Simulation summary

At the r2SCAN+rVV10 level, NiAu2Zn3 (space group P4/mmm) shows a volume per atom of 14 Å3/atom.
According to r2SCAN+rVV10, Pt$_{6}$Zn$_{8}$Al (space group R$\bar{3}$, no. 148) has a volume per atom of 16 Å3/atom.
At the r2SCAN meta-GGA level, ZrPtSi (space group P6$_{3}$mc, no. 186) shows a volume per atom of 17 Å3/atom. When ZrPtSi (Pnma) is measured, the volume is 16.17 Å³/atom (295 K, diffraction).
At the HISS level, Ta$_{2}$VCr (space group P4/mmm, no. 123) shows a volume per atom of 15 Å3/atom.
At the DFT (PBEsol) level, PbBiAsO$_{6}$ (space group P312, no. 149) shows a volume per atom of 14 Å3/atom.
According to DFT (PBEsol), Ba$_{3}$Ca$_{4}$ (space group I4/mmm, no. 139) has a volume per atom of 48 Å3/atom.
At the PET-MAD-S 1.6+D3(BJ) (machine-learned potential) level, MoSeTe (space group Pnnm, no. 58) shows a volume per atom of 23 Å3/atom.
At the HSE06 hybrid DFT level, HfTiZr2O2 (space group Pm) shows a volume per atom of 15 Å3/atom.
At the r2SCAN meta-GGA level, V$_{4}$CrMn$_{3}$ (space group P4/mmm, no. 123) shows a volume per atom of 12 Å3/atom.
According to SevenNet-l3i5 (machine-learned potential), V$_{2}$Co$_{5}$Ni (space group I4/mmm, no. 139) has a volume per atom of 11 Å3/atom.
At the DFT (PBEsol) level, In$_{4}$GaPSb$_{4}$ (space group Cm, no. 8) shows a volume per atom of 31 Å3/atom.
At the PET-MAD-S 1.6+D3(BJ) (machine-learned potential) level, Cs$_{3}$RbCd$_{2}$Sn$_{2}$Te$_{8}$ (space group P222, no. 16) shows a volume per atom of 38 Å3/atom.
According to DFT (PBEsol), Rh$_{3}$Ni (space group Pm$\bar{3}$m, no. 221) has a volume per atom of 13 Å3/atom.
At the rev-vdW-DF2 level, Ba$_{2}$BiSb$_{3}$O$_{8}$ (space group Cm, no. 8) shows a volume per atom of 20 Å3/atom.
According to r2SCAN+rVV10, LiCrGe$_{2}$O$_{6}$ (space group C2/c, no. 15) has a volume per atom of 11 Å3/atom. As measured, LiCrGe2O6 (P21/c) has a volume of 10.79 Å³/atom (295 K, diffraction).
According to DFT (PBEsol), MgCd$_{3}$S$_{2}$Te$_{2}$ (space group Cm, no. 8) has a volume per atom of 29 Å3/atom.